Simulation summary

formula & space group & case & theory & remark & result & measured \\
\hline
SnCd5Se5Te & P2/m & at 3 GPa & r2SCAN & - & unit-cell edge length a 7.015 Å; unit-cell parameter b 4.068 Å; lattice parameter c 9.888 Å; density ρ 7.081 g/cm3; mean nearest-neighbour distance 2.821 Å; ⟨d⟩ from the Cd site to its 6 NNs 2.860 Å & - \\
CuAg₅As₂S₈ & C2 & at 0.5 GPa & HSE06 & - & unit-cell edge length a 8.081 Å; unit-cell parameter b 10.73 Å; lattice parameter c 8.094 Å; density ρ 4.776 g/cm3; mean nearest-neighbour distance 2.306 Å; min. As–1NN distance 2.168 Å & - \\
C₁₀H₉N₃ & P-1 & at 2 GPa & PET-OMAD-S+D3(BJ) (machine-learned potential) & - & V/N 8.3 A^3/atom & C10H9N3 (P-1) at ambient pressure: volume = 10.40 Å³/atom (200 K, diffraction) \\
WMoO₆ & - & 2D slab, +1.6% biaxial strain in its plane & HSE06 & - & calculated band gap 3.03 eV & - \\
Rh3Ni3Cu2Al8 & P4/mmm & - & BEEF-vdW & - & V/N 13.1 A^3/atom & - \\
AgCoNi₂ & Imm2 & - & PBEsol & - & density ρ 9.808 g/cm3; mean nearest-neighbour distance 2.482 Å; unit-cell edge length a 2.593 Å; unit-cell parameter b 8.342 Å; lattice parameter c 4.448 Å; ⟨d⟩ from the Ag site to its 12 NNs 2.587 Å & - \\
Mg4Sn2STe5 & P3m1 & - & HSE03+SOC & doubtful: the gap is so narrow that the bands may be crossed or inverted & calculated band gap 0.06 eV & - \\
C₁₄H₁₂Cl₆Si₂ & P-1 & at 0.5 GPa & LDA & doubtful & m_e* 2.08 m0 & - \\
HfMoN₂ & P-6m2 & at 8 GPa & PBEsol & - & DOS within ~0.2 eV of E_F 0.365 states/eV per atom & - \\
Mn₂Ni₂PdCu & I4mm & - & r2SCAN & - & total magnetic moment per atom 1.58 μB/atom & - \\
Au₂InSb₂ & P6₃/mmc & - & PET-OMAD-S (machine-learned potential) & - & V/N 24.0 A^3/atom & - \\
AlNbO₄ & P2₁2₁2 & +1% biaxial strain in the (100) plane, other dimensions held & PBEsol & - & static k value 54.0 & unstrained AlNbO4 (C2/m): static permittivity = 12 (ceramic, microwave frequency) \\
In₂Al₃P₅ & R3m & - & PET-OMat-S (machine-learned potential) & - & shear modulus (VRH average) 38.60 GPa; Hill-averaged Young's modulus 98.24 GPa; elastic stiffness constant C11 129.1 GPa; elastic stiffness constant C12 46.08 GPa; elastic stiffness constant C13 38.32 GPa; elastic stiffness constant C33 144.4 GPa & - \\
Ti₆RuTeSe & P-6 & - & r2SCAN-L & - & heat of formation -0.52 eV atom⁻¹ & - \\
MgNi₂O₃ & Cmmm & on the lattice of MgCu2O3 & HISS & doubtful: the run may have ended in a false, metastable or unconverged electronic or spin state & max. atomic spin moment m_s 0.024 μ_B & - \\
Pu₂Pt₂In & P4/mbm & - & PBEsol+SOC & not the ground state & DOS within ~0.2 eV of E_F 2.503 states/eV per atom; max. atomic spin moment m_s 4.507 μ_B; magnitude of the largest atomic orbital magnetic moment 2.634 μ_B & - \\
CaAu₂Sn₇ & I4/mmm & +1.5% uniaxial strain along [001] & r2SCAN & - & V/N 26.3 A^3/atom & - \\
Ta4Ni3 & P6/mmm & - & MACE-MPA-0 (machine-learned potential) & - & bulk elastic modulus 214 GPa & - \\
ScCoAlGa & Cmc2₁ & - & PBEsol & - & V/N 15.2 A^3/atom & - \\
IrRhZnAl & P-43m & - & AM05 & - & DOS within ~0.4 eV of E_F 0.323 states/eV per atom & - \\
α-TeVO4 & P21/c & +0.5% biaxial strain in the (100) plane & PET-OMat-S+D3(BJ) (machine-learned potential) & - & V/N 12.8 A^3/atom & unstrained TeVO4 (P21/c): volume = 13.41 Å³/atom (diffraction) \\
BaPbSn₂O₆ & Amm2 & -0.5% biaxial strain in the (001) plane & r2SCAN & - & V/N 13.9 A^3/atom & - \\
BaZrF₆ & Fm-3m & -0.75% biaxial strain in the (110) plane & WC & - & calculated band gap 7.12 eV & - \\
ZrAgSi & I4/mmm & - & MACE-MPA-0 (machine-learned potential) & - & lowest q = 0 optical phonon frequency ν_opt (minus sign if imaginary) 80.79 1/cm & - \\